GW (G₀W₀@PBEsol) run on cesium arsenide (No. 225) finished: computed band gap = 1.2 eV
PBE+D3(BJ) run on 1T-SnSe2 (P-3m1) finished: volume = 26 Å³ per atom [observed: volume 25.73 Å³/atom (diffraction)]
PBEsol run on ZrGe3O8 (No. 10) finished: volume = 10 Å³ per atom
PBE+U run on Na6CrO5 (No. 63) finished: largest spin moment on one atom = 2.100 μB